We ran GGA-PBEsol on In₂S₂Se [I4₁md, no. 109] and found that its K0 is 18 GPa. We ran GGA-PBEsol on Pd₅Mg [Cmmm, no. 65] (-1.2% (001) biaxial strain) and found that its mean atomic volume is 14.6 Å3/atom. When Sr2BaIn [P4mm] is calculated with HSE (remark: without LO-TO splitting), the highest-frequency Γ mode without LO–TO splitting is 97 cm⁻¹. We ran HSE06+D3 on carbon dioxide (CO₂) [Pnma, no. 62] (under an applied pressure of 1 GPa) (remark: without LO-TO splitting) and found that its highest-frequency Γ mode without LO–TO splitting is 2486 cm⁻¹. Experimentally, CO2 (alpha-CO2 (cubic), Pa-3) has a highest zone-centre phonon of 2344 cm⁻¹ (film, 65 K, infrared transmission spectroscopy). When RuV₂Ti [F4̄3m, no. 216] (under an applied pressure of 3 GPa) is calculated with HSE (remark: without LO-TO splitting), the highest-frequency Γ mode without LO–TO splitting is 297 cm⁻¹. We ran GGA-PBEsol on Nb₃Si₅As [C2, no. 5] and found that its theoretical band gap is 0.00 eV. We ran HISS on SnCr₂CoO₆ [R3, no. 146] and found that its theoretical band gap is 5.20 eV. We ran r2SCAN+D4 on In₂P₂S₂Te₃Se₃ [P1, no. 1] (remark: doubtful: it includes the strain energy of another functional's geometry) and found that its InPSSe₃–InPSTe₃ mixing energy (P1 endmembers as reference) is 10.10 meV per atom. When In₅P₂As₂Sb [I4̄m2, no. 119] is calculated with r²SCAN, the theoretical direct band gap is 0.180 eV. When AlGa₅P₂As₄ [R3, no. 146] (ε_[11̄00] = +3.6%, uniaxial) is calculated with r²SCAN, the mean atomic volume is 22.4 Å3/atom. When InAg₂KCl₆ [R3̄, no. 148] is calculated with TPSSh, the theoretical band gap is 3.48 eV. When GaTiSi [Cmcm, no. 63] (ε_[010] = +1.6%, uniaxial) is calculated with rVV10, the mean density of states in a window of roughly ±0.2 eV centred on EF is 0.534 states/eV per atom. We ran GGA-PBEsol on AlGa₂Ca₄ [R3̄m, no. 166] and found that its mean density of states in a window of roughly ±0.2 eV centred on EF is 0.553 states/eV per atom, its G_VRH is 21.63 GPa, its Hill Young's modulus EH is 53.20 GPa, its c11 is 63.80 GPa, its c12 is 28.00 GPa and its c13 is 11.01 GPa. When MgLiRbS₂ [I4̄m2, no. 119] is calculated with MACE-MPA-0+D3(BJ) (machine-learned potential), the c44 is 10.09 GPa, the νH is 0.230, the vL (polycrystal) is 4.247 km s⁻¹, the polycrystalline transverse sound velocity is 2.514 km s⁻¹ and the Debye characteristic temperature from elastic data is 292.2 K. When Sn₃TiS₈ [R3̄m, no. 166] is calculated with HSE, the theoretical band gap is 1.43 eV. We ran GGA-PBEsol on Y₃MgN [Pm3̄m, no. 221] and found that its K0 is 77 GPa.